DFT results

With DFT (r2SCAN), we obtain for Co3Fe3MgP4 (space group P-6m2, #187) a volume of 11.4 Å³/atom.
With r2SCAN+rVV10, we obtain for Tc2NbSb (space group Fm-3m, #225) a volume of 16.1 Å³/atom.
With r2SCAN+rVV10, we obtain for CrCuP2Se6 (space group C2, #5) a volume of 22.2 Å³/atom.
Calculations on NiPdPt2O6 (space group Pbam) with r2SCAN+U yield a volume of 11.1 Å³/atom.
With r2SCAN+rVV10, we obtain for SnKCsI (space group F-43m, #216) a volume of 48.9 Å³/atom.
With DFT (r2SCAN), we obtain for Ca2CN (space group P-1, #2) a volume of 18.9 Å³/atom.
With r2SCAN+rVV10, we obtain for ikunolite (Bi4S3) (space group R-3m) a volume of 28.5 Å³/atom. Measurements on it find a volume of 27.83 Å³/atom (diffraction).
With DFT (r2SCAN), we obtain for Pb2Pd3S2 (space group Pmmn, #59) a volume of 20.9 Å³/atom.
With DFT (r2SCAN), we obtain for CoYLiH5 (space group P4/nmm, #129) a volume of 9.5 Å³/atom.
With r2SCAN+rVV10, we obtain for CrBa3SbO3 (space group P6_3/m, #176) a volume of 23.7 Å³/atom.
Calculations on Fe2Li2Sb3O12 (space group P2, #3) with DFT (r2SCAN) yield a volume of 11.0 Å³/atom.
Calculations on Ga2BO3F3 (space group P2_12_12, #18) with DFT (r2SCAN) yield a volume of 9.4 Å³/atom.
Calculations on TiCrO3 (space group R3c, #161) with hybrid DFT (HSE06) yield a volume of 10.1 Å³/atom.
With BEEF-vdW, we obtain for EuBrF (space group P4/nmm, #129) a volume of 23.3 Å³/atom.
With DFT (r2SCAN), we obtain for Cs2AuI7 (space group I4/mmm) a volume of 48.5 Å³/atom.
Calculations on ZrNI (space group P4/nmm) with r2SCAN+rVV10 yield a volume of 22.0 Å³/atom.
Calculations on SrI2 (space group I4_1/amd, #141) with r2SCAN+rVV10 yield a volume of 47.6 Å³/atom. As measured, SrI2 (Pbca) has a volume of 41.45 Å³/atom (diffraction).
Calculations on K2AuOI (space group Pmma) with DFT (r2SCAN) yield a volume of 26.6 Å³/atom.
Calculations on CaHf3S6F2 (space group R-3m) with r2SCAN+rVV10 yield a volume of 20.5 Å³/atom.
Calculations on VO2(M1) (space group P2_1/c, #14) with r2SCAN+U yield a volume of 9.8 Å³/atom. Measurements on it find a volume of 9.79 Å³/atom (diffraction).
Calculations on half-Heusler SnAlLi with DFT (PBE) yield a volume of 22.4 Å³/atom.
With r2SCAN+rVV10, we obtain for AlAsO3 (space group P-31m) a volume of 15.5 Å³/atom.
Calculations on TlICl4 (space group C2/c, #15) with DFT (r2SCAN) yield a volume of 40.3 Å³/atom.
Calculations on AuDySi (space group P-6m2, #187) with DFT (r2SCAN) yield a volume of 20.6 Å³/atom.